Within PBE, O<sub>N</sub> (site 2 of 2) in δ-molybdenum mononitride in P6<sub>3</sub>mc, hexagonal (1 in every 16 substituted) is found to have a unit-cell edge length a of 5.740 angstrom, a unit cell dimension c of 5.688 angstrom, a doped-site bond distance d<sub>avg</sub>, averaged over the 6 nearest neighbours of 2.246 angstrom and a change in cell volume per atom of 0.203 %.
Within LDA, a sheet of VOBr in Pmmn (1 layer) (remark: doubtful: it includes the strain energy of another functional's geometry) is found to have an E<sub>form</sub> of -1.9 eV atom⁻¹.
Within r2SCAN, the (110) facet of ordered Zr<sub>0.5</sub>Ti<sub>0.5</sub>N in P4/mmm, tetragonal (film thickness 4.4 Å) is found to have an electronic density of states near the Fermi level (within about 0.2 eV) of 0.557 states/eV per atom.
The (10-10) facet of TaNb<sub>2</sub>C<sub>3</sub> in P-3m1, trigonal (film thickness 10.9 Å) was studied in r2SCAN+rVV10 (remark: doubtful: it includes the strain energy of another functional's geometry), where its E<sub>surf</sub> equals 3.6 J/m^2.
Se<sub>Ge</sub><sup>0</sup> (next to 1 Se and 2 Te) in SnGeSeTe in Pm, monoclinic (32-atom simulation cell) was studied in r2SCAN+rVV10, where its mean outward relaxation of the nearest neighbours around the defect equals 0.340 angstrom and its largest displacement of a host atom equals 0.542 angstrom.
Within PBE, AlBN<sub>2</sub> in Pmc2<sub>1</sub>, orthorhombic is found to have a calculated band-gap energy of 4.1 eV.
TiMoSi<sub>4</sub> in F222, orthorhombic was studied in r2SCAN+rVV10, where its electronic density of states near the Fermi level (within about 0.4 eV) equals 0.325 states/eV per atom.
A neutral Ca vacancy in CaCd2As2 in P-3m1 (30-atom cell, from the pure elements) was studied in PET-OMat-S (machine-learned potential), where its ΔE<sub>f</sub> equals 3.8 eV.
Within HSE06@PBE, ordered Hf<sub>0.5</sub>Zr<sub>0.5</sub>O<sub>2</sub> in Cmmm, orthorhombic is found to have a calculated maximum bandgap in the neighbourhood of the Fermi energy of 5.559 eV and a calculated HOMO-LUMO energy gap ΔE<sub>HL</sub> of 5.559 eV.
Within PET-OMAD-S (machine-learned potential), As<sub>Ge</sub> in ordered Si<sub>0.5</sub>Ge<sub>0.25</sub>Sn<sub>0.25</sub> in P-4m2, tetragonal (1 in every 8 substituted) is found to have a ΔE<sub>sub</sub> of 0.4 eV.
Na<sub>3</sub>CuO<sub>2</sub> in R-3c, rhombohedral was studied in PBE+U (remark: doubtful), where its direction-averaged hole mass m<sub>h</sub> (harmonic mean) equals 2.886 m0.
Within PBE, MnCoB<sub>2</sub> in Pmc2<sub>1</sub>, orthorhombic (remark: doubtful: it includes the strain energy of another functional's geometry) is found to have a mixing energy relative to CoB and MnB in the Pnma structure of 52.78 meV per atom.
Within HSE06@PBE, NbNO in I4<sub>1</sub>md, tetragonal is found to have a calculated band-gap energy of 2.5 eV. As measured, NbNO (P21/c) has an optical gap of 2.1 eV (at an unstated temperature, on a film).
Within PBE, Ti<sub>2</sub>SnGeO<sub>8</sub> in P-1, triclinic (remark: doubtful: it includes the strain energy of another functional's geometry) is found to have a mixing energy relative to Sn<sub>3</sub>GeO<sub>8</sub> and Ti<sub>3</sub>GeO<sub>8</sub> in the C2/m structure of 26.02 meV per atom.
Within PBEsol, Se<sub>S</sub> in pyrite-type nickel disulfide (1 in every 16 substituted) is found to have a ΔE<sub>sub</sub> of 0.3 eV.
Within MACE-MPA-0 (machine-learned potential), Cu2CdSnO4 in C2/m is found to have an E<sub>form</sub> of -1.2 eV atom⁻¹.
CuAg<sub>2</sub>TaS<sub>2</sub>Te<sub>2</sub> in Cmm2, orthorhombic was studied in PBE0 (remark: doubtful: it includes the strain energy of another functional's geometry), where its mixing energy relative to Cu<sub>3</sub>TaS<sub>2</sub>Te<sub>2</sub> and Ag<sub>3</sub>TaS<sub>2</sub>Te<sub>2</sub> in the Cmm2 structure equals -5.940 meV per atom.
Within r2SCAN, the (100) surface of SnGeO4 in P-421m (6.9 Å film) is found to have an IP of 8.4 eV.
Within PBEsol+D3(BJ), the (100) facet of InGa<sub>2</sub>N<sub>3</sub> in Cmc2<sub>1</sub>, orthorhombic (film thickness 9.9 Å) is found to have a calculated E<sub>g</sub> (direct) of 1.261 eV.
The (10-10) surface of wurtzite ZnO in P63mc (11.4 Å film) was studied in PBE, where its IP equals 5.8 eV. Experiment gives the (10-10) surface of ZnO (P63mc) an ionisation energy of 8 eV ((10-10) face).
Within PBE, Sc2AlInN4 in Pmm2 is found to have a mean high-frequency relative permittivity of 8.294.
Within vdW-DF-cx, HfSnS<sub>2</sub>Se<sub>2</sub> in P3m1, trigonal is found to have a calculated maximum bandgap in the neighbourhood of the Fermi energy of 0.637 eV and a calculated HOMO-LUMO energy gap ΔE<sub>HL</sub> of 0.637 eV.
Within vdW-DF2, Zr<sub>3</sub>Ge<sub>3</sub>N<sub>8</sub> in C2, monoclinic is found to have a calculated maximum bandgap in the neighbourhood of the Fermi energy of 1.623 eV and a calculated HOMO-LUMO energy gap ΔE<sub>HL</sub> of 1.623 eV.
Sc<sub>3</sub>AlInN<sub>5</sub> in P2/m, monoclinic was studied in PBE (remark: doubtful: it includes the strain energy of another functional's geometry), where its mixing energy relative to Sc<sub>3</sub>In<sub>2</sub>N<sub>5</sub> and Sc<sub>3</sub>Al<sub>2</sub>N<sub>5</sub> in the R-3m structure equals 44.67 meV per atom.
The (100) facet of alpha-cristobalite silica (film thickness 5.0 Å) was studied in r2SCAN+rVV10, where its calculated E<sub>g</sub> (direct) equals 6.721 eV. Experiment gives bulk SiO2 (P42/mnm) an optical gap of 8.75 eV (single crystal, 290 K, optical absorption threshold).
Sn<sub>i</sub><sup>0</sup> in CdZnSnO<sub>4</sub> in Pmma, orthorhombic (28-atom simulation cell) was studied in PBE, where its largest displacement of a host atom equals 1.399 angstrom.
Within PBE0@PBE, the (11-20) facet of Sr<sub>2</sub>F<sub>3</sub>Cl in R3m, rhombohedral (film thickness 4.2 Å) is found to have an EA of 1.1 eV.
The (001) facet of B1 zirconium nitride (film thickness 15.9 Å) was studied in LDA, where its electronic density of states near the Fermi level (within about 0.2 eV) equals 0.335 states/eV per atom.
A sheet of ZrSnSe4 in P2/m (2 layers) was studied in vdW-DF-cx, where its electronic density of states near the Fermi level (within about 0.2 eV) equals 0.223 states/eV per atom.
Within PBEsol, V<sub>K</sub><sup>0</sup> in cubic perovskite potassium magnesium fluoride (35-atom simulation cell) is found to have a net μ<sub>spin</sub> per cell of 1 μ_B and a maximum site-projected spin moment of 0.054 μ_B.
rutile GeO2 in P42/mnm was studied in PBE+D3(BJ), where its calculated E<sub>g</sub> (direct) equals 1.643 eV. As measured, it has a band gap of 4.68 eV (rutile).
Within PBEsol, thallium bismuth selenide in R-3m, rhombohedral is found to have a unit-cell edge length a of 4.243 angstrom and a unit cell dimension c of 22.29 angstrom. Measurements on it find a = 4.25 Å (X-ray diffraction).